r2SCAN run on B₂NP (I4̄2d), +2% uniaxial strain along [100] finished: c lattice constant = 8.093 angstrom, ρ_calc = 3.175 g/cc, avg. NN distance r_NN = 1.720 angstrom, shortest center-to-vertex distance in the B coordination polyhedron = 1.645 angstrom, distance from B to its farthest first-shell neighbor = 1.656 angstrom, mean ε_trans = -0.343 %
r²SCAN+D3(BJ) run on In₂SeS (Cm) (remark: doubtful: two programs disagree under rev-vdW-DF2) finished: c lattice constant = 4.643 angstrom
r²SCAN+D3(BJ) run on Na2PtI6 (R-3), +3% uniaxial strain along [11-20] finished: c lattice constant = 18.86 angstrom, ρ_calc = 5.241 g/cc, avg. NN distance r_NN = 2.805 angstrom, shortest center-to-vertex distance in the Na coordination polyhedron = 3.164 angstrom, distance from Na to its farthest first-shell neighbor = 3.250 angstrom, mean ε_trans = -0.915 %
HSE06 run on La₂Mn₂O₃Te₂ (I4/mmm), -1.6% biaxial strain in the (100) plane finished: c lattice constant = 20.44 angstrom, ρ_calc = 6.461 g/cc, avg. NN distance r_NN = 2.397 angstrom, shortest center-to-vertex distance in the La coordination polyhedron = 2.367 angstrom, distance from La to its farthest first-shell neighbor = 2.408 angstrom, strain along the (100) plane normal = 1.205 %
r2SCAN run on lead tin oxide Pb₃SnO₆ (R3̄), +2% uniaxial strain along [11-20] finished: c lattice constant = 14.14 angstrom, ρ_calc = 9.570 g/cc, avg. NN distance r_NN = 2.173 angstrom, shortest center-to-vertex distance in the Sn coordination polyhedron = 2.068 angstrom, distance from Sn to its farthest first-shell neighbor = 2.078 angstrom, mean ε_trans = -0.623 %
r2SCAN run on intermetallic Mn₂CoZn (P4mm), -0.75% biaxial strain in the (100) plane finished: c lattice constant = 5.974 angstrom, ρ_calc = 7.274 g/cc, avg. NN distance r_NN = 2.524 angstrom, shortest center-to-vertex distance in the Co coordination polyhedron = 2.457 angstrom, distance from Co to its farthest first-shell neighbor = 3.015 angstrom, strain along the (100) plane normal = 0.799 %
r2SCAN run on InGa₂AsSb₂ (P3m1), -1.5% biaxial strain in the (10-10) plane finished: c lattice constant = 10.51 angstrom, ρ_calc = 5.588 g/cc, avg. NN distance r_NN = 2.605 angstrom, shortest center-to-vertex distance in the Ga coordination polyhedron = 2.575 angstrom, distance from Ga to its farthest first-shell neighbor = 2.649 angstrom, strain along the (101̄0) plane normal = 1.111 %
r2SCAN run on magnesium cadmium zinc oxide Mg₂CdZn₂O₅ (R3̄m), +1.5% uniaxial strain along [1-100] finished: c lattice constant = 37.71 angstrom, ρ_calc = 5.999 g/cc, avg. NN distance r_NN = 2.140 angstrom, shortest center-to-vertex distance in the O coordination polyhedron = 2.105 angstrom, distance from O to its farthest first-shell neighbor = 2.340 angstrom, mean ε_trans = -0.401 %
r2SCAN run on intermetallic TiAu₂ (I4/mmm), -2.4% biaxial strain in the (100) plane finished: c lattice constant = 8.382 angstrom, ρ_calc = 14.59 g/cc, avg. NN distance r_NN = 2.784 angstrom, shortest center-to-vertex distance in the Au coordination polyhedron = 2.774 angstrom, distance from Au to its farthest first-shell neighbor = 2.832 angstrom, strain along the (100) plane normal = 4.312 % [lab value: unstrained TiAu2 (I4/mmm): c = 8.514 Å]
rVV10 run on InGeCrF₆ (P3), -0.75% uniaxial strain along [11-20] (remark: doubtful) finished: c lattice constant = 5.255 angstrom, shortest center-to-vertex distance in the Ge coordination polyhedron = 2.034 angstrom, distance from Ge to its farthest first-shell neighbor = 2.040 angstrom
r2SCAN run on intermetallic LaTiPt₂Zn (I4̄m2), +2.25% biaxial strain in the (100) plane finished: c lattice constant = 12.25 angstrom, ρ_calc = 10.68 g/cc, avg. NN distance r_NN = 2.707 angstrom, shortest center-to-vertex distance in the La coordination polyhedron = 3.171 angstrom, distance from La to its farthest first-shell neighbor = 3.202 angstrom, strain along the (100) plane normal = -3.645 %
r2SCAN run on AgGaS₂ (silver gallium disulfide) (Cc) (remark: doubtful: two programs disagree under PBEsol) finished: c lattice constant = 6.601 angstrom
PBEsol run on hexagonal Gd2O3 (P-3m1), -3.6% biaxial strain in the (10-10) plane finished: c lattice constant = 5.624 angstrom, ρ_calc = 8.911 g/cc, avg. NN distance r_NN = 2.278 angstrom, shortest center-to-vertex distance in the O coordination polyhedron = 2.233 angstrom, distance from O to its farthest first-shell neighbor = 2.762 angstrom, strain along the (101̄0) plane normal = 5.032 % [lab value: unstrained Gd2O3 (cubic D5_3, Ia-3): density 7.407 g/cm³]
r2SCAN run on Pb₃SnSe₃Te (R3m), -3% biaxial strain in the (0001) plane (remark: doubtful: the cell's symmetry or starting geometry may have kept it from a lower structure) finished: c lattice constant = 44.46 angstrom, ρ_calc = 7.838 g/cc, avg. NN distance r_NN = 3.048 angstrom, shortest center-to-vertex distance in the Pb coordination polyhedron = 3.042 angstrom, distance from Pb to its farthest first-shell neighbor = 3.223 angstrom, strain along the (0001) plane normal = 2.695 %
r2SCAN run on silver tin gallium fluoride AgSnGaF₆ (P3), +1.5% biaxial strain in the (0001) plane (remark: doubtful: two programs disagree under PBEsol) finished: c lattice constant = 4.495 angstrom, avg. NN distance r_NN = 2.017 angstrom, distance from Ag to its farthest first-shell neighbor = 2.578 angstrom
r2SCAN run on CMo₂ (P3̄m1), -0.75% biaxial strain in the (10-10) plane finished: c lattice constant = 4.612 angstrom, ρ_calc = 9.129 g/cc, avg. NN distance r_NN = 2.104 angstrom, shortest center-to-vertex distance in the Mo coordination polyhedron = 2.104 angstrom, distance from Mo to its farthest first-shell neighbor = 2.114 angstrom, strain along the (101̄0) plane normal = 0.529 % [lab value: unstrained CMo2 (CMo2 type, hexagonal, P-3m1): density 9.06 g/cm³ (x-ray); unstrained CMo2 (CMo2 type, pseudohexagonal, P-3m1): a = 3.002, c = 4.729 Å]
r2SCAN run on vanadium ruthenium cobalt silicide VRuCoSi₃ (R3m), +2% biaxial strain in the (0001) plane (remark: doubtful: two programs disagree under PBEsol) finished: c lattice constant = 19.47 angstrom, ρ_calc = 5.726 g/cc, avg. NN distance r_NN = 2.342 angstrom, shortest center-to-vertex distance in the Si coordination polyhedron = 2.258 angstrom, distance from Si to its farthest first-shell neighbor = 2.780 angstrom, strain along the (0001) plane normal = -1.806 %
r2SCAN run on Ba2AuO2F (R-3m) (remark: doubtful) finished: c lattice constant = 25.17 angstrom
r2SCAN run on Ca₂O₂Cl₃ (C2/m), -2% uniaxial strain along [100] (remark: doubtful: two programs disagree under PBEsol) finished: c lattice constant = 6.159 angstrom, shortest center-to-vertex distance in the O coordination polyhedron = 1.343 angstrom, distance from O to its farthest first-shell neighbor = 1.343 angstrom
rVV10 run on Sn2Pb3SeTe4 (R3m) (remark: doubtful) finished: c lattice constant = 56.10 angstrom
r2SCAN run on lithium thallium bromide Li₃Tl₂Br₅ (C2/m) (remark: doubtful: two programs disagree under PBEsol) finished: c lattice constant = 10.16 angstrom
HSE06 run on Ga₂MoWO₈F₂ (P4̄m2), -1.6% uniaxial strain along [100] finished: c lattice constant = 4.111 angstrom, ρ_calc = 5.239 g/cc, avg. NN distance r_NN = 1.794 angstrom, shortest center-to-vertex distance in the F coordination polyhedron = 1.895 angstrom, distance from F to its farthest first-shell neighbor = 2.216 angstrom, mean ε_trans = 0.992 %
r2SCAN run on Zn₅S₂Se₂Te (R3m), +1.5% biaxial strain in the (10-10) plane finished: c lattice constant = 49.74 angstrom, ρ_calc = 4.892 g/cc, avg. NN distance r_NN = 2.413 angstrom, shortest center-to-vertex distance in the Zn coordination polyhedron = 2.337 angstrom, distance from Zn to its farthest first-shell neighbor = 2.662 angstrom, strain along the (101̄0) plane normal = -1.133 %
r2SCAN run on Mo₂O₃ (dimolybdenum trioxide) (R3̄c), +0.5% uniaxial strain along [11-20] finished: c lattice constant = 16.77 angstrom, ρ_calc = 7.604 g/cc, avg. NN distance r_NN = 2.049 angstrom, shortest center-to-vertex distance in the O coordination polyhedron = 2.049 angstrom, distance from O to its farthest first-shell neighbor = 2.128 angstrom
PBEsol run on B₂PAs (I4̄2d), +0.8% biaxial strain in the (100) plane finished: c lattice constant = 9.359 angstrom, ρ_calc = 4.169 g/cc, avg. NN distance r_NN = 1.995 angstrom, shortest center-to-vertex distance in the As coordination polyhedron = 2.074 angstrom, distance from As to its farthest first-shell neighbor = 2.075 angstrom, strain along the (100) plane normal = -0.399 %
r²SCAN+D3(BJ) run on ZrMo2O8 (P-3m1) (remark: doubtful) finished: c lattice constant = 5.801 angstrom
r2SCAN run on delafossite copper aluminum dioxide (R3̄m), -2% biaxial strain in the (11-20) plane finished: c lattice constant = 16.63 angstrom, ρ_calc = 5.287 g/cc, avg. NN distance r_NN = 1.839 angstrom, shortest center-to-vertex distance in the Cu coordination polyhedron = 1.830 angstrom, distance from Cu to its farthest first-shell neighbor = 1.830 angstrom, strain along the (112̄0) plane normal = 1.176 % [lab value: unstrained CuAlO2 (R-3m): a = 2.863, c = 16.979 Å (diffraction); unstrained CuAlO2 (delafossite, R-3m): density 5.06 g/cm³]
r²SCAN+rVV10 run on h-boron nitride (P6₃/mmc), +1.5% uniaxial strain along [1-100] (remark: doubtful) finished: c lattice constant = 6.523 angstrom [lab value: unstrained BN (P63/mmc): a = 2.504, c = 6.66 Å]
r2SCAN run on NbS (niobium(II) sulfide) (P6̄m2), -2% biaxial strain in the (10-10) plane finished: c lattice constant = 3.248 angstrom, ρ_calc = 6.794 g/cc, avg. NN distance r_NN = 2.497 angstrom, shortest center-to-vertex distance in the S coordination polyhedron = 2.497 angstrom, distance from S to its farthest first-shell neighbor = 2.512 angstrom, strain along the (101̄0) plane normal = 1.724 % [lab value: unstrained NbS (WC type, P-6m2): a = 3.32, c = 3.23 Å (S-poor, in equilibrium with Nb, X-ray powder diffraction)]
r2SCAN run on TaWGeSi₃ (P4mm), -1.6% biaxial strain in the (100) plane finished: c lattice constant = 7.936 angstrom, ρ_calc = 10.27 g/cc, avg. NN distance r_NN = 2.610 angstrom, shortest center-to-vertex distance in the Ta coordination polyhedron = 2.632 angstrom, distance from Ta to its farthest first-shell neighbor = 2.685 angstrom, strain along the (100) plane normal = 1.201 %
r2SCAN run on NaZnSeH (R3̄m), -0.75% biaxial strain in the (11-20) plane finished: c lattice constant = 32.06 angstrom, ρ_calc = 3.870 g/cc, avg. NN distance r_NN = 2.096 angstrom, shortest center-to-vertex distance in the Se coordination polyhedron = 2.474 angstrom, distance from Se to its farthest first-shell neighbor = 2.481 angstrom, strain along the (112̄0) plane normal = 0.438 %
PBEsol run on Hg₂Zn₅STe₆ (R3m) (remark: doubtful) finished: c lattice constant = 74.33 angstrom